Simulation summary

* monoclinic Nb6C5 (C2/m): DFT-HSE06 min. optical phonon freq. at Γ (imag. as negative) 170.6 cm⁻¹
* HfV2Al4 (I4/mmm): PET-OMAD-S (machine-learned potential) (remark: without LO-TO splitting) top zone-centre optical mode 402 cm⁻¹
* In3Au2Sb (R3m): DFT-PBEsol (remark: without LO-TO splitting) top zone-centre optical mode 130 cm⁻¹
* Sc3Se2S (Cmcm): r²SCAN+rVV10 (remark: doubtful: it includes the strain energy of another functional's geometry) formation enthalpy -1.93 eV per atom
* CdI2-type HfSe2, (0001) biaxial strain, ε = +0.75%: r²SCAN+rVV10 calculated minimum direct energy gap 1.737 eV; vs measured: unstrained HfSe2 (1T, P-3m1): smallest direct gap = 2.02 eV (reflectivity)
* Zr3Zn2O8 (C2/m): DFT-PBEsol (remark: without LO-TO splitting) top zone-centre optical mode 657 cm⁻¹
* Sn3Al2SiO11 (P1): SevenNet-0+D3(BJ) (machine-learned potential) (remark: doubtful: the cell and its end members may not have kept one structure) enthalpy of mixing ΔH_mix from the P-1 end members Al2Si4O11 and Al2Sn4O11 180.9 meV atom⁻¹
* BaGeAs (P-6m2): MS2 average volume per atom 28.6 Å³ per atom
* TiSiP2 (Pm): DFT-HSE06 (remark: without LO-TO splitting) top zone-centre optical mode 527 cm⁻¹
* Ba2SH2 (P-3m1), pressurized to 1.5 GPa: AM05 calculated minimum direct energy gap 2.403 eV
* Al3CuPd2 (P4/mmm): optB88-vdW mean density of states in a window of roughly ±0.2 eV centred on E_F 0.285 states/eV per atom
* ZnK4Sb2 (R-3m), (10-10) biaxial strain, ε = +1%: DFT-HSE06 (remark: without LO-TO splitting) top zone-centre optical mode 274 cm⁻¹
* CaAsPN4 (Cc): DFT-PBEsol aggregate compressional wave velocity V_P 6.179 km s⁻¹, aggregate shear-wave velocity V_S 3.529 km s⁻¹, Debye temperature from elastic constants 502.3 K
* NbTaBaO6 (Cm), +1.5% strain along the [001] axis, no transverse cell relaxation: DFT-r2SCAN min. optical phonon freq. at Γ (imag. as negative) 82.08 cm⁻¹, direction-averaged optical dielectric constant 3.745, polarization-averaged long-wavelength refractive index 1.935
* SrRa3O4 (Cmmm): DFT-HSE06 formation enthalpy -2.42 eV per atom
* CaF2-type Al2Pt, ε_[001] = -1.2%, uniaxial: DFT-PBEsol calculated bandgap energy 0.00 eV; vs measured: unstrained Al2Pt (Fm-3m): band gap = 0 eV (a metal, no gap)
* CsH2N (Cm), (100) biaxial strain, ε = -1%: PET-MAD-S 1.6 (machine-learned potential) (remark: doubtful: it relaxed to a cell whose proportions differ from the given one's by over 8%) average volume per atom 17.9 Å³ per atom
* GaInBP3 (P3m1), +1% biaxial strain parallel to (0001), zero out-of-plane strain: DFT-PBEsol elastic strain energy 1.971 meV atom⁻¹, average in-plane stress (tensile positive) 1.853 GPa
* Na2NiO2 (R-3m): DFT (LDA) net spin moment 0.27 μB per atom
* GaIn4As4P (Imm2): DFT-PBEsol calculated bandgap energy 0.00 eV
* SiAs (I4mm): PET-OMat-S (machine-learned potential) min. optical phonon freq. at Γ (imag. as negative) 219.9 cm⁻¹
* SnMn (P2_13), with the lattice vectors of MnGe: DFT-PBEsol min. optical phonon freq. at Γ (imag. as negative) 124.3 cm⁻¹
* Pd2Mg3Ca2 (C2/m): DFT-r2SCAN formation enthalpy -0.52 eV per atom
* CsAuS3 (C2/c): mBEEF formation enthalpy -0.63 eV per atom
* NiPdAg2O4 (P2/m): DFT-r2SCAN average volume per atom 12.5 Å³ per atom
* Ir3EuB2 (P6/mmm): DFT-PBEsol (remark: without LO-TO splitting) top zone-centre optical mode 645 cm⁻¹
* GeSi3 (I-42d), ε_[100] = +3%, uniaxial: DFT-r2SCAN elastic strain energy 7.537 meV atom⁻¹, uniaxial stress (+ tensile, − compressive) 3.954 GPa
* AlPdAgZr (F-43m): RPA@r²SCAN formation enthalpy -0.53 eV per atom
* ZnAg2I4 (P-42m): DFT-r2SCAN mass per unit volume 5.119 g/cm^3, mean distance to the closest neighbouring atom 2.695 Å, unit-cell edge length a 6.469 Å, c 6.113 Å, average Zn-site bond length (4 nearest neighbors) 2.636 Å
* AgAlS2 (Pna21): DFT (LDA) average volume per atom 20.2 Å³ per atom; vs measured: AgAlS2 (P3m1): volume = 18.14 Å³/atom (diffraction)
* MgHf4Zn (P4/mmm): DFT-HSE06 mean density of states in a window of roughly ±0.4 eV centred on E_F 0.530 states/eV per atom
* Au2Pt4CdMg5 (I4/mmm): DFT-r2SCAN mean density of states in a window of roughly ±0.4 eV centred on E_F 0.243 states/eV per atom, ω_max(Γ) of the simulation cell 315.0 cm⁻¹, enthalpy of mixing ΔH_mix from the P4/mmm end members Mg3Pt2Au and Cd3Pt2Au 5.979 meV atom⁻¹